Simulation summary

formula  space group  system  method  remark  result  lab value
Ga2MgTe4(102) surface  I-4, No. 82  -  r2SCAN+rVV10  -  surface energy σ 0.51 J/m^2  -
Ag4Ba4Si2Te9  Pbam, No. 55  -  r²SCAN  -  G 18 GPa; Young's modulus of elasticity 47 GPa  -
stannite-type CZTS  -  nickel interstitial  r2SCAN, against HSE06's band edges  -  donor ionization energy ΔE_D from the conduction band edge 0.51 eV; trap depth of the deepest defect level, relative to the nearest band edge 0.51 eV  -
Cu2K2Te5(010) surface  Cmcm, No. 63  -  r²SCAN  -  vacuum work function 4.34 eV  -
Au2Y5Si2(201) surface  Cmce, No. 64  -  r²SCAN  -  surface energy σ 1.20 J/m^2  -
HfVO4  P2/c  -  r2SCAN+U  -  calculated VBM–CBM gap 1.18 eV  -
Ga7Ni3  Im-3m, No. 229  compare: structure  RPBE  -  V_0 (RPBE) 15.71 Å³ per atom; ΔE_f (RPBE) -0.307 eV atom⁻¹  -
Be2Ru  P6_3/mmc, No. 194  -  r²SCAN  the magnetic order is undecided  maximum on-site magnetic moment 0.32 μ_B; magnetisation μ_0M 0.13 T; Fermi-level spin polarization magnitude 18 %; E(lowest non-FM order) − E(FM) 1 meV per magnetic atom  -
ditantalum silicide(101) surface  I4/mcm, No. 140  -  r²SCAN  -  surface energy σ 2.78 J/m^2  -
Sn2BeMgAs4  I-42m, No. 121  -  r2SCAN+rVV10  -  G 34 GPa; Young's modulus of elasticity 86 GPa  -
CrBa24Si7O40  I-4m2, No. 119  -  r2SCAN0  -  E_f -3.14 eV atom⁻¹  -
GaPt2Sb  P-6m2, No. 187  -  r²SCAN  -  bulk modulus K 152 GPa  -
Sc2CoSn6  Cmmm  (110) surface, no spin  r²SCAN  -  surface energy σ 0.92 J/m^2  -
Ir3MnDy2  P6_3/mmc, No. 194  -  r²SCAN  -  E_f -0.85 eV atom⁻¹  -
L12 TiAl3  Pm-3m  interstitial F  r²SCAN  -  binding energy of an extra fluorine atom to the host lattice 1.63 eV; relaxation volume of one F interstitial 13.5 Å³; net spin moment change of the simulation cell after inserting one fluorine atom 0.00 μ_B  -
Al8Ga7ScAs8P8  P1, No. 1  -  r2SCANh  -  calculated band gap in the presence of spin-orbit coupling 2.18 eV; theoretical density 3.79 g/cm3; E_hull (compound itself excluded from the hull) 75 meV per atom  -
Pd2Te3  R-3m, No. 166  -  r²SCAN  -  volume per atom 24.2 Å³ per atom  -
LiNbO2  P63/mmc  -  r²SCAN  -  hydrogenic acceptor ionization energy E_A 62.5 meV; orbit radius of an acceptor-bound hole in the hydrogenic model 8.1 Å; static dielectric constant for point-charge screening 14.2  -
CrHf48Mg15N16  Fmm2, No. 42  -  r²SCAN  -  E_f -0.74 eV atom⁻¹  -
PdGeSb  Pbca, No. 61  -  r²SCAN  -  volume per atom 20.3 Å³ per atom  -
AlZnON  Pca2_1, No. 29  -  r2SCAN+U, scaled to measurement  -  photoluminescence (PL) emission energy of divalent manganese from r2SCAN with a Hubbard U correction 2.35 eV  -
NaMn(SeO4)2  C2/m  -  r²SCAN  -  magnetization M 0.00 μ_B/atom  -
NaCsSe  P4/nmm, No. 129  -  r2SCAN+rVV10  -  volume per atom 32.8 Å³ per atom  volume = 33.56 Å³/atom (diffraction)
KGa3Ge  I4mm  (110) surface  r2SCAN+rVV10  -  surface energy σ 0.82 J/m^2  -
NaLiBi  P-62m  neutral Bi vacancy, Bi-rich  r2SCAN+rVV10  -  E_f 0.91 eV  -
GaCdSbS  Pmn2_1, No. 31  -  r2SCAN+rVV10  -  bulk modulus K 58 GPa  -
Ti3Ba4O10(010) surface  Fmm2, No. 42  -  r2SCAN+rVV10  -  VBM depth below vacuum 3.34 eV  -
Na2AuSb  Cmcm  -  r2SCANh  -  E_f -0.57 eV atom⁻¹  -
layered perovskite strontium pyroniobate  Cmc2_1, No. 36  -  HSE06  -  HSE06 Fermi surface complexity factor for electrons 1.2; smallest principal electron effective mass (HSE06) 0.61 m₀; HSE06 electron effective mass along the heaviest direction 5.58 m₀; HSE06 minimum direct CB1–CB2 splitting near the CBM 0.11 eV; assured N_v*K* for electrons (HSE06) 1.2; assured electron density-of-states effective mass (HSE06) 1.46 m₀  -
Al2CuLiTe4  I-42m, No. 121  -  optB86b-vdW  -  theoretical density 4.64 g/cm3; E_hull (compound itself excluded from the hull) 20 meV per atom  -
CeSn3  Pm-3m  -  r²SCAN  -  E_f -0.54 eV atom⁻¹  formation enthalpy = -234 kJ/mol (give or take 0.021, by direct calorimetry)
NaAsS2  P21/c  -  r2SCAN, with the LDA for the positron  -  bulk positron lifetime 246 ps  -